Computed values

## GaSe, sheet
PBE+D4 results
electron effective mass: 0.16 m_e

## AuAlTeSe (Pmm2, No. 25)
vdW-DF-C09 results
volume: 24.3 Å³/atom

## MgZnO2 (P3m1), -1.5% biaxial strain in the (0001) plane
DFT (LDA) results
electron effective mass: 0.27 m_e

## ZrSi (P63/mmc, No. 194), biaxial ε∥ = +0.8%, (0001) plane
DFT-PBEsol results
volume: 20.2 Å³/atom
measured: unstrained ZrSi (Cmcm): volume 17.49 Å³/atom (diffraction)

## Sr3Zr2TiO9 (Cmmm, No. 65), +0.75% [010]/[100] shear strain
MACE-MPA-0 (machine-learned potential) results
energy relative to the unstrained cell: 0.165 meV/atom
shear stress: 0.536 GPa

## ordered TiGe0.5Si1.5 (C2, No. 5), biaxial ε∥ = -4.5%, (001) plane
DFT-PBEsol results
calculated band gap: 0.00 eV

## CoNiTe2 (P-3m1, No. 164), -1% axial strain in the [0001] direction
DFT (LDA) results
density of states within about 0.2 eV of the Fermi level: 0.785 states/eV per atom
mean Fermi velocity: 3.391 10⁵ m/s

## Cd2Zn3SeTe4 (R3m, No. 160)
Stillinger-Weber (force field) results
volume: 29.3 Å³/atom

## BaSc2TiO6 (R32), at 10 GPa
DFT-PBE results
change in volume: -7.929 %

## ordered In0.6Al0.4P (Imm2, No. 44)
GFN1-xTB (tight binding) results
lowest optical phonon at the zone centre (negative if imaginary): 50.07 cm⁻¹

## GaSc4Al2N7 (I4mm, No. 107), biaxial ε∥ = +2.25%, (110) plane
LAK results
electron effective mass: 0.33 m_e

## Sr2HfPbO6 (I4/m, No. 87)
DFT (r2SCAN) results
remark: doubtful
hole mass (harmonic mean over directions): 1.391 m_e

## Ag3Cu3Sn2 (Pm, No. 6), +2% axial strain in the [001] direction
DFT-PBE results
density of states within about 0.2 eV of the Fermi level: 0.283 states/eV per atom
uniaxial stress, positive in tension: 1.044 GPa

## MnGeS2 (C2/m, No. 12), -1.5% biaxial (001) strain at constant perpendicular cell length
LDA+U results
largest spin moment on one atom: 4.350 μB

## YAl7N8 (Cmmm, No. 65)
DFT-PBEsol results
density: 4.431 g/cm³
mean distance to the nearest neighbour: 2.009 Å
lattice constant a: 5.915 Å
lattice constant b: 8.313 Å
lattice constant c: 5.942 Å
mean distance from the Al site to its 6 nearest neighbours: 2.073 Å

## ScTaO4 (Cmc21, No. 36), +3% biaxial (001) strain at constant perpendicular cell length
revPBE results
calculated smallest direct gap: 3.204 eV

## Ge2CO2 (I-4m2)
r2SCANh results
calculated band gap: 2.69 eV

## CdMg4S4Te (R3m, No. 160), biaxial ε∥ = +1%, (0001) plane
DFT-PBE results
lattice constant a: 4.199 Å
lattice constant c: 50.64 Å
density: 3.000 g/cm³
mean distance to the nearest neighbour: 2.519 Å
shortest distance from Te to its first shell of neighbours: 2.764 Å
longest distance from Te to its first shell of neighbours: 2.822 Å

## Ga4Se3S, sheet, -0.5% biaxial strain in its plane
SCAN results
remark: doubtful
hole mass (harmonic mean over directions): 2.656 m_e

## CdSe, two-dimensional structure
DFT-PBE results
lowest optical phonon at the zone centre (negative if imaginary): 50.94 cm⁻¹

## SrCaRu2O6 (I-42m, No. 121), +1% axial strain in the [100] direction
DFT (LDA) results
volume: 11.3 Å³/atom

## Co2Ir2GeSi3 (Pm, No. 6)
DFT-PBEsol results
mean distance from the Ir site to its 10 nearest neighbours: 2.634 Å

## ordered MgS0.5Se0.5 (R3m, No. 160)
DFT-PBEsol results
volume: 24.3 Å³/atom

## Ca2FePtAs2 (Pmc21, No. 26)
DFT-PBE results
formation energy: -0.74 eV/atom

## AuCo3In4 (P3m1)
vdW-DF-C09 results
density of states within about 0.2 eV of the Fermi level: 0.918 states/eV per atom
spin polarisation near the Fermi level: -52.49 %
largest spin moment on one atom: 1.595 μB

## MoReS3Te (P3m1), at 0.5 GPa
PBE+D3(BJ) results
magnetic moment: 0.05 μB/atom

## hexagonal La2O3 (P-3m1), -2% biaxial strain in the (0001) plane
PBE0@PBE results
remark: doubtful: the step to a band edge, which was taken from another method's bands, may not hold here
calculated smallest direct gap: 6.573 eV
measured: La2O3 (C-form, Ia-3): optical gap 5.6 eV (film, onset of strong absorption, UV absorption edge)

## InVP2Br2 (P-6m2, No. 187), biaxial ε∥ = +1%, (0001) plane
SCAN results
density of states within about 0.2 eV of the Fermi level: 0.545 states/eV per atom

## Ni (Fm-3m)
AM05 results
elastic constant C12: 182.3 GPa
elastic constant C44: 149.6 GPa
largest spin moment on one atom: 0.583 μB
Poisson's ratio (Hill average): 0.294
longitudinal speed of sound in a polycrystal: 6.269 km/s
transverse speed of sound in a polycrystal: 3.385 km/s
measured: C12 147.3 GPa (single crystal, 293 K, adiabatic), C44 118.5 GPa (single crystal, magnetically saturated), ordered moment 0.62 μB (for Ni, neutron scattering), Poisson's ratio 0.31 (fcc, 298 K), longitudinal speed of sound 6.04 km/s (polycrystal, 295 K), transverse speed of sound 3 km/s (polycrystal, 295 K)

## Ti3CN2 (Fmmm)
GFN1-xTB (tight binding) results
energy relative to the Cmmm order: -0.185 meV/atom

## ordered AlP0.5Sb0.5 (R3m, No. 160)
DFT-PBEsol results
elastic constant C33: 131.9 GPa
elastic constant C44: 30.68 GPa

## AuBiNb2O6 (Pmm2, No. 25), in the AuBiV2O6 lattice
DFT-PBEsol results
mean distance to the nearest neighbour: 2.068 Å
mean distance from the Nb site to its 5 nearest neighbours: 1.965 Å